First-principles data

IrCr [P4/mmm], fixed VIr cell by r2SCAN -> net spin moment 1.18 μB/atom
L10 PtCo [P4/mmm] by optB88-vdW -> net spin moment 1.09 μB/atom; vs measured: net moment 1.2 μB/atom
NiPt₂Fe [P4/mmm], +0.75% biaxial strain parallel to (001) by LDA -> net spin moment 1.15 μB/atom
Ni₄Co₃RuGe₄ [P3m1] by r2SCAN -> net spin moment 0.30 μB/atom